Computed values

At the GW (G0W0 from PBE) level, GeSi2O6 (space group C2) (-2.4% uniaxial strain along [001]) shows a computed E_g^dir of 7.904 eV. At the GGA-PBEsol level, LuNbO4 (space group P-4m2, no. 115) shows an a-axis lattice constant of 3.526 Å, a c-axis lattice parameter of 5.235 Å, a ρ of 8.468 g/cm3 and a mean nearest-neighbour distance of 2.059 Å. At the r²SCAN level, LiPtIn2 (space group Fm-3m) shows a cell volume per atom of 18 Å3/atom. According to DFT-LDA, ordered Sn0.25Si0.75C (space group P-43m, no. 215) (ε = -3.6% along [111], all other strain components zero) has a lowest optical-branch frequency at the BZ center (negative for an imaginary mode) of 222.2 cm^-1, an average high-frequency dielectric constant of 7.815 and a n_avg (long-wavelength limit, mean over directions) of 2.796. According to GGA-PBEsol, L21 FeCo2Si (biaxially strained by -0.5% in the (001) plane) has a net magnetic moment μ of 1.3 Bohr magnetons per atom. Measurements on unstrained FeCo2Si (L2_1, Fm-3m) find a saturation moment per atom of 1.5 μB (5 K, bulk, prepared at 1000 C). According to GGA-PBE, hexagonal BaVS3 (space group P63/mmc, no. 194) has a ρ of 4.215 g/cm3, a mean nearest-neighbour distance of 2.575 Å, an a-axis lattice constant of 6.732 Å, a c-axis lattice parameter of 5.711 Å and an average nearest-neighbor distance at the 6-coordinate V site of 2.377 Å. In experiments on it, the density is 4.28 g/cm³ (hexagonal, X-ray diffraction) and a = 6.728, c = 5.626 Å (hexagonal, X-ray diffraction). At the rev-vdW-DF2 level, WMoAs2I2 (space group P-6m2) (on the lattice of WMoP2I2) shows a N(E) within ~0.2 eV of E_F of 0.719 states/eV per atom. At the GGA-PBEsol level, rock-salt YAs (space group Fm-3m) shows a N(E) within ~0.2 eV of E_F of 0.115 states/eV per atom. According to GGA-PBEsol, ReNiBi (space group F-43m, no. 216) has a N(E) within ~0.2 eV of E_F of 1.302 states/eV per atom, a ⟨v_F⟩ of 2.368 10⁵ m/s and a spin polarisation of the electronic states near the Fermi level of -48.01 %. At the HSE06@PBE level, Mo2Se3Te (space group P3m1) (+2.4% biaxial strain in the (0001) plane) shows a computed bandgap of 0.6 eV. Experimentally, Mo2Se3Te (alloy, P63/mmc) has an optical gap of 1.42 eV (1 layer, photoluminescence peak). At the GGA-PBE level, In3Te2S (space group P-3m1, no. 164) (biaxially strained by -0.75% in the (0001) plane) shows a N(E) within ~0.2 eV of E_F of 0.436 states/eV per atom, an energy relative to the unstrained structure of 0.511 meV/atom and an average of the two in-plane principal stresses (tension taken as positive) of -0.452 GPa. At the GGA-PBEsol level, Sc2Ti2O7 (space group Fd-3m, no. 227) shows a VRH Poisson's ratio of 0.288, a longitudinal acoustic velocity (polycrystalline average) of 8.961 km/s, a transverse sound velocity v_t of the polycrystalline aggregate of 4.886 km/s and a Debye temperature Θ_D from the average sound velocity of 738.7 K. At the GGA-PBEsol level, Rb2Pd3Se4 (space group Fddd, no. 70) (biaxially strained by -0.75% in the (001) plane) shows a cell volume per atom of 26 Å3/atom. According to MS2, a sheet of AlSb (+1.5% uniaxial strain in its plane, at right angles to a shortest lattice vector) (remark: doubtful) has an energy relative to the unstrained structure of -0.913 meV/atom. At the GGA-PBEsol level, Na4Au2SbAs (space group Amm2) (-1.5% biaxial strain in the (100) plane) (remark: doubtful: the gap is so narrow that the bands may be inverted) shows a CBM effective mass of 0.12 mₑ. According to CHGNet 0.3.0 (machine-learned potential), TaVCo4 (space group F-43m, no. 216) (uniaxial strain ε = -3.6% along [001]) has a cell volume per atom of 12 Å3/atom.